DFT results

Within GGA-PBE, a (001)-oriented surface of monoclinic Ni3In2Bi2 [C2/m] (15.6 Å thick layer) is found to have a calculated band gap of 0.0 eV.

Sr2SnTiO6 [Fm-3m] was studied in GW (G₀W₀@PBEsol), where its calculated band gap equals 4.8 eV.

orthorhombic ordered MgCdSn0.5Si0.5O4 [Imm2] was studied in HSEsol, where its calculated band gap equals 2.9 eV.

The (11-20) surface of AgInSn [P3m1] (5.2 Å film) was studied in GGA-PBEsol, where its calculated band gap equals 0.0 eV.

A (001)-oriented surface of orthorhombic Mg2ZnO3 [Immm] (4.5 Å thick layer) was studied in GGA-PBEsol, where its calculated band gap equals 0.4 eV.

A (110)-oriented surface of zinc-blende AlAs (10.1 Å thick layer) was studied in GGA-PBEsol, where its calculated band gap equals 0.8 eV. Experiment gives bulk AlAs (F-43m) a band gap of 2.16 eV.

Within HSE06@PBE, a (0001)-oriented surface of β-Si3N4 [P63/m] (4.4 Å thick layer) is found to have a calculated band gap of 2.6 eV. As measured, bulk Si3N4 (amorphous) has a band gap of 5.0 eV (298 K).

Within r²SCAN, a 2D sheet of SnPtS4 is found to have a calculated band gap of 1.5 eV.

Within revPBE, a 2D sheet of TaPtS3Te is found to have a calculated band gap of 0.0 eV.

The (100) surface of NbAs [I41md] (3.5 Å film) was studied in rev-vdW-DF2, where its calculated band gap equals 0.0 eV. Measurements on bulk NbAs (I41md) find a band gap of 0 eV (metallic, no gap).

Within HSE06@PBE, monoclinic ordered In0.25Ga0.75N [Cm] is found to have a calculated band gap of 2.2 eV. In the lab, In0.25Ga0.75N (alloy, P63mc) shows a band gap of 2.55 eV (film, 105 nm, 295 K, optical transmission).

Within GGA-PBEsol, a (100)-oriented surface of orthorhombic FeNiB2 [Pmn21] (9.2 Å thick layer) (remark: doubtful) is found to have a calculated band gap of 0.0 eV.

Within GGA-PBE, a (11-20)-oriented surface of hexagonal WSiC2 [P63mc] (4.6 Å thick layer) is found to have a calculated band gap of 0.0 eV.

Within HSE03, a (111)-oriented surface of cuprite (Cu2O) (7.3 Å thick layer) is found to have a calculated band gap of 1.7 eV. As measured, bulk Cu2O (cuprite, Pn-3m) has a band gap of 2.17 eV.

Within HSE06@PBE, a 2D sheet of HfS2 is found to have a calculated band gap of 2.1 eV.

Within vdW-DF, the (010) surface of RuCoNi [P21/m] (3.8 Å film) is found to have a calculated band gap of 0.0 eV.